First-principles data

When NaGdSe₂ [R3̄m] ((0001) plane strained biaxially by -1.6%) is calculated with PBEsol0, the maximum local spin moment is 7.028 μ_B, the strain energy is 4.276 meV/atom and the average of the two in-plane principal stresses (tension taken as positive) is -1.712 GPa.
We ran DFT-HSE06 on HfV2S4 [Imma] and found that its maximum local spin moment is 2.467 μ_B.
Experimentally, unstrained CrSiTe3 (layered rhombohedral, R-3) has an ordered moment of 2.86 μB (single crystal, for Cr, 2 K, dc magnetization). When chromium silicon telluride [R3̄] (+1.6% axial strain in the [11̄00] direction) is calculated with HISS, the maximum local spin moment is 3.534 μ_B.
We ran LDA+U on Fr2MnCdBrCl5 [Cm] and found that its maximum local spin moment is 4.602 μ_B.
We ran PBEsol+U on MgVO₂ [C2/m] (+2% axial strain in the [100] direction) and found that its maximum local spin moment is 2.627 μ_B.
We ran PBEsol+SOC on Cs₂NiBr₅ [I4mm] and found that its maximum local spin moment is 0.627 μ_B and its maximum absolute site-resolved orbital moment m_orb is 0.017 μ_B.
When NaRuF₆ [R3̄] ((0001) biaxial strain, ε_∥ = +1%, ε_⊥ = 0) is calculated with DFT (LDA), the maximum local spin moment is 2.029 μ_B.
When ErNbAl₄ [F4̄3m] is calculated with PBEsol+U, the maximum local spin moment is 3.000 μ_B.
When Sr₂NiI₆ [C2/m] is calculated with DFT (LDA), the maximum local spin moment is 1.128 μ_B.
We ran HISS on FeGa₂Te₄ [P4̄2m] (-2.4% axial strain in the [001] direction) (remark: not the ground state) and found that its maximum local spin moment is 3.662 μ_B, its strain energy is 2.237 meV/atom and its uniaxial tensile stress (negative in compression) is -0.952 GPa.
When BaNiZnBr₆ [P312] is calculated with r²SCAN+rVV10, the maximum local spin moment is 1.539 μ_B.
When Cs₃CuF₆ [P1̄] is calculated with r²SCAN+D3(BJ)-ATM, the maximum local spin moment is 1.224 μ_B.